Formula	Space group	Case	Functional	Remark	Result	experiment
Mo₃WO₁₂ (molybdenum tungsten oxide)	Pm, monoclinic	-	HSE06	-	maximum zone-centre phonon frequency ω_max of the modelled cell 1063 cm^-1	-
intermetallic Nb₂Mn	I4/mcm, tetragonal	-	r2SCAN	-	near-Fermi-level density of states (DOS, window half-width ≈ 0.4 eV) 1.040 states/eV per atom; spin polarization near the Fermi level -8.33 %; maximum local spin moment 2.258 μ_B	-
CdCu₂SiS₄	Pc, monoclinic	on the lattice of Cu2ZnSiS4	HSE12s	-	calculated minimum direct band gap 3.065 eV	unstrained CdCu2SiS4 (orthorhombic, Pmn21): band gap 2.45 eV
In5Al3Sb8	Cm	-	MACE-MPA-0 (machine-learned potential)	-	ΘD (elastic) 202.1 K	-
scandium monoselenide	P6₃/mmc, hexagonal	-	HSE06	doubtful: it includes the strain energy of another functional's geometry	ΔHf -1.79 eV atom⁻¹	-
indium(I) selenide	P3̄m1, trigonal	-	HSEsol+SOC	-	calculated band gap 0.00 eV	-
HfTa₃Si₂ (hafnium tantalum silicide)	Fmm2, orthorhombic	-	r2SCAN	-	V/N 16.5 Å³ per atom	-
rock-salt zinc(II) oxide	Fm3̄m, cubic	-1.5% uniaxial strain along [111]	vdW-DF-cx	-	V/N 9.8 Å³ per atom	unstrained ZnO (P63mc): volume 11.90 Å³/atom (298 K, diffraction)
AgScMnCl₆ (silver scandium manganese chloride)	P312, trigonal	on the lattice of KScMnCl6	r2SCAN	without LO-TO splitting	highest Γ-point phonon frequency 284 cm^-1	-
Sn₃S₂Se₄	P3̄m1, trigonal	-	LAK	doubtful: it includes the strain energy of another functional's geometry	ΔHf -0.38 eV atom⁻¹	-
In₃Zn₃Pt₂PdZr₃	Imm2, orthorhombic	at 10 GPa	r2SCAN	-	V/N 16.8 Å³ per atom	-
ZnCs₂SiTe₄	I4̄2m, tetragonal	-	N12	-	V/N 36.8 Å³ per atom	-
intermetallic ZrRuSn	P6̄2m, hexagonal	on the lattice of ZrRuAl	optB86b-vdW	-	near-Fermi-level density of states (DOS, window half-width ≈ 0.2 eV) 0.618 states/eV per atom; spin polarization near the Fermi level 5.44 %; maximum local spin moment 0.289 μ_B	-
Fe₂AsPTe₂	P1̄, triclinic	-	r2SCAN	doubtful	harmonic average of the effective mass of holes over crystal directions 1.629 m0	-
SnCu	P6/mmm	-	PET-OMat-S (machine-learned potential)	-	ΔE relative to P63/mmc 55.82 meV per atom	-
SrBa₂SO₆	Fm3̄m, cubic	-	LDA	-	bulk modulus B0 138 GPa	-
Mn₆InGaC₂ (manganese indium gallium carbide)	Fm3̄m, cubic	-	r2SCAN	-	net magnetic moment μ 1.96 Bohr magnetons per atom	-
intermetallic V₃Nb	P4/mmm, tetragonal	-	PBEsol	-	in-plane ρ0 × λ (⊥ c) 3.967 10⁻¹⁶ Ω m²; c-axis resistivity–mean free path product 3.663 10⁻¹⁶ Ω m²	-
SnSc₂Si₃O₁₁	P1, triclinic	-	r2SCAN+D3(BJ)	-	calculated density 3.210 g cm⁻³; avg. NN distance rNN 1.709 angstrom; lattice parameter a 5.279 angstrom; unit-cell edge length b 5.308 angstrom; cell length c 9.709 angstrom; mean bond length between the Sc site and its 5 nearest neighbours 2.034 angstrom	-
TiNbZr4Zn6	I4/mmm	-	r2SCAN	-	calculated density 7.129 g cm⁻³; avg. NN distance rNN 2.808 angstrom; lattice parameter a 4.680 angstrom; cell length c 19.10 angstrom; Ti–neighbour distance averaged over the 8 closest atoms 2.745 angstrom; Nb–neighbour distance averaged over the 8 closest atoms 2.745 angstrom	-
CoAsS	Pmn21	-	MS2	doubtful: it includes the strain energy of another functional's geometry	ΔHf -0.60 eV atom⁻¹	-
CsRbCaH4	I4mm	+4.5% shear strain between [100] and [001]	PBEsol	without LO-TO splitting	highest Γ-point phonon frequency 1116 cm^-1	-
intermetallic LaAgMgCd₄	P4/mmm, tetragonal	-	LDA	-	ΔHf -0.14 eV atom⁻¹	-
YC₆ (yttrium carbide)	R3̄m, rhombohedral	-	HSE06	-	ΔHf -0.06 eV atom⁻¹	-
AgGeP	R3m, rhombohedral	-	PBEsol	-	ΔHf 0.05 eV atom⁻¹	-
Tl₂PbCl₆ (thallium lead chloride)	P3̄m1, trigonal	-	HSE06	-	calculated minimum direct band gap 2.749 eV	-
Ca₂Ba₂SiGeO₈	Pm, monoclinic	-	GW (G₀W₀@r2SCAN)	-	calculated minimum direct band gap 6.305 eV	-
SnGe₂ (tin germanide)	P3̄m1, trigonal	+1% biaxial strain in the (0001) plane, other dimensions held	HSE06	-	near-Fermi-level density of states (DOS, window half-width ≈ 0.2 eV) 0.037 states/eV per atom; elastic strain energy 2.396 meV per atom; mean biaxial stress (tension positive) 1.394 GPa	-
MgCu₂SnTe₄ (magnesium copper tin telluride)	I4̄2m, tetragonal	-	PET-OMat-S (machine-learned potential)	-	VRH shear modulus G 17.05 GPa; Young's modulus E in the Hill approximation 45.11 GPa; elastic stiffness c11 55.52 GPa; elastic stiffness c12 36.36 GPa; elastic stiffness c13 35.36 GPa; elastic stiffness c33 57.74 GPa	-
IrPdSi (iridium palladium silicide)	F4̄3m, cubic	-	SOGGA	-	near-Fermi-level density of states (DOS, window half-width ≈ 0.2 eV) 0.343 states/eV per atom; mean carrier speed at the Fermi energy 8.695 10⁵ m/s; VRH shear modulus G 88.57 GPa; Young's modulus E in the Hill approximation 236.7 GPa; elastic stiffness c11 431.4 GPa; elastic stiffness c12 145.7 GPa	-
potassium cyanide	Pmmn, orthorhombic	-	r2SCAN	without LO-TO splitting	highest Γ-point phonon frequency 2144 cm^-1	-
Ag₂CdZrS₄ (silver cadmium zirconium sulfide)	I4̄2m, tetragonal	-1.5% biaxial strain in the (100) plane, other dimensions held	HSE06	-	calculated band gap 2.32 eV	-